Q: What does PBE+D3(BJ) give for WMoSe4 (Pmma)?
A: The directional harmonic mean hole mass ⟨1/mh*⟩⁻¹ is 0.900 m0.

Q: What does PBEsol give for 2H-SiGe?
A: The directional harmonic mean hole mass ⟨1/mh*⟩⁻¹ is 0.173 m0.

Q: What does LDA give for SrCaH4 (Pmc21)?
A: The directional harmonic mean hole mass ⟨1/mh*⟩⁻¹ is 2.671 m0.

Q: What does PBE+D3(BJ) give for Sr4H3F5 (P-43m)?
A: The directional harmonic mean hole mass ⟨1/mh*⟩⁻¹ is 4.957 m0, the maximum zone-centre vibrational frequency of the computational cell is 894.7 cm^-1 and the E_mix (ref. SrF2 and SrH2, both Fm-3m) is 2.485 meV atom⁻¹.

Task: estimate the LDA result for double perovskite Sr2LiReO6 (Fm-3m) (remark: doubtful).
Answer: directional harmonic mean hole mass ⟨1/mh*⟩⁻¹ 1.455 m0

Q: What does PBE+D3(BJ) give for a freestanding sheet of WSTe (R3m) (number of layers: 1)?
A: The directional harmonic mean hole mass ⟨1/mh*⟩⁻¹ is 8.297 m0.

Task: estimate the PBE result for Na2PtH4 (I4/mmm) (remark: doubtful).
Answer: directional harmonic mean hole mass ⟨1/mh*⟩⁻¹ 2.777 m0

Task: estimate the PBEsol result for SnSiO4 (C2221) (remark: doubtful).
Answer: directional harmonic mean hole mass ⟨1/mh*⟩⁻¹ 3.889 m0

Q: What does rev-vdW-DF2 give for YIn2Ga3N6 (P31m) (remark: doubtful)?
A: The directional harmonic mean hole mass ⟨1/mh*⟩⁻¹ is 2.774 m0.

Task: estimate the mBJ result for Sc6AlIn3N10 (Amm2).
Answer: directional harmonic mean hole mass ⟨1/mh*⟩⁻¹ 0.607 m0

Q: What does PBE+D3 give for CaSbAsO6 (P312) (remark: doubtful)?
A: The directional harmonic mean hole mass ⟨1/mh*⟩⁻¹ is 3.561 m0.

Q: What does LDA give for Cu4BrCl3 (P-43m)?
A: The directional harmonic mean hole mass ⟨1/mh*⟩⁻¹ is 0.742 m0, the GH is 9.65 GPa, the modulus of elasticity (Hill average) is 27.65 GPa, the maximum zone-centre vibrational frequency of the computational cell is 270.9 cm^-1, the E_mix (ref. CuCl and CuBr, both F-43m) is 1.916 meV atom⁻¹ and the Poisson's ratio νH in the Hill approximation is 0.433.

Task: estimate the PBEsol result for HgZn5Te6 (Cm).
Answer: directional harmonic mean hole mass ⟨1/mh*⟩⁻¹ 0.158 m0, GH 22.29 GPa, modulus of elasticity (Hill average) 58.16 GPa, Poisson's ratio νH in the Hill approximation 0.305 and longitudinal wave velocity of the polycrystalline aggregate 3.570 km/s

Q: What does AM05 give for demicheleite-(I) (BiSI) (Pnma) (remark: doubtful)?
A: The directional harmonic mean hole mass ⟨1/mh*⟩⁻¹ is 0.711 m0.

Task: estimate the PBE+D3(BJ) result for a sheet of BiSbTe3 (P2/m) (1 layer).
Answer: directional harmonic mean hole mass ⟨1/mh*⟩⁻¹ 0.261 m0

Task: estimate the PBEsol result for Na2CrO4 (Cmcm).
Answer: directional harmonic mean hole mass ⟨1/mh*⟩⁻¹ 3.344 m0

Q: What does PBE+D3(BJ) give for a freestanding sheet of H4MgCdO4 (C2/m) (number of layers: 1) (remark: doubtful)?
A: The directional harmonic mean hole mass ⟨1/mh*⟩⁻¹ is 1.197 m0.

Task: estimate the PBEsol result for Al4As3P (P-43m).
Answer: directional harmonic mean hole mass ⟨1/mh*⟩⁻¹ 0.260 m0, GH 40.97 GPa, modulus of elasticity (Hill average) 104.2 GPa, maximum zone-centre vibrational frequency of the computational cell 394.9 cm^-1, E_mix (ref. AlAs and AlP, both F-43m) 5.049 meV atom⁻¹ and Poisson's ratio νH in the Hill approximation 0.271

Task: estimate the LDA result for Si3Ge9N16 (P1) (remark: doubtful).
Answer: directional harmonic mean hole mass ⟨1/mh*⟩⁻¹ 1.468 m0

Task: estimate the LDA result for a sheet of Bi2InSbTe6 (Cm) (1 layer).
Answer: directional harmonic mean hole mass ⟨1/mh*⟩⁻¹ 0.289 m0

Task: estimate the r²SCAN+D3(BJ) result for a freestanding sheet of monoclinic InSe (C2/m) (number of layers: 1).
Answer: directional harmonic mean hole mass ⟨1/mh*⟩⁻¹ 0.630 m0

Task: estimate the RPBE result for CsYCdTe2Se (Cmcm).
Answer: directional harmonic mean hole mass ⟨1/mh*⟩⁻¹ 0.440 m0

Task: estimate the PBE+D3(BJ) result for a freestanding sheet of ZrAsBr (P3m1) (3L) (remark: doubtful).
Answer: directional harmonic mean hole mass ⟨1/mh*⟩⁻¹ 0.891 m0

Task: estimate the PBE+D3(BJ) result for AlB3N2P2 (Cm) (remark: doubtful).
Answer: directional harmonic mean hole mass ⟨1/mh*⟩⁻¹ 0.641 m0

Task: estimate the PBE result for CsRb3Pt2Cl12 (P-4m2) (remark: doubtful).
Answer: directional harmonic mean hole mass ⟨1/mh*⟩⁻¹ 3.174 m0

Q: What does PBEsol give for GaAuS3 (Cc) (remark: doubtful)?
A: The directional harmonic mean hole mass ⟨1/mh*⟩⁻¹ is 1.053 m0.

Task: estimate the PBEsol result for Si6SnGe5 (P31m) (remark: doubtful: the gap is so narrow that the bands may be inverted).
Answer: directional harmonic mean hole mass ⟨1/mh*⟩⁻¹ 0.157 m0

In the lab, GaSe (P63mc) shows a hole mass of 1.17 m_e (film, 3 layers, in the basal plane, room-temperature ARPES).
Q: What does LDA give for delta-GaSe (P63mc)?
A: The directional harmonic mean hole mass ⟨1/mh*⟩⁻¹ is 0.193 m0.

Q: What does PBE give for Cd3TeSSe (Cm)?
A: The directional harmonic mean hole mass ⟨1/mh*⟩⁻¹ is 0.180 m0, the GH is 14.56 GPa, the modulus of elasticity (Hill average) is 39.26 GPa, the maximum zone-centre vibrational frequency of the computational cell is 247.6 cm^-1, the E_mix (ref. Cd3S2Se and Cd3Te2Se, both Cm) is 11.70 meV atom⁻¹ and the Poisson's ratio νH in the Hill approximation is 0.348.

Q: What does LDA give for YScAlN3 (P2/m) (remark: doubtful: the gap is so narrow that the bands may be inverted)?
A: The directional harmonic mean hole mass ⟨1/mh*⟩⁻¹ is 0.429 m0.

Task: estimate the r2SCAN result for a freestanding sheet of orthorhombic PbO (2L).
Answer: directional harmonic mean hole mass ⟨1/mh*⟩⁻¹ 2.508 m0

Q: What does WC give for BaSrZrTiO6 (F-43m)?
A: The directional harmonic mean hole mass ⟨1/mh*⟩⁻¹ is 1.189 m0.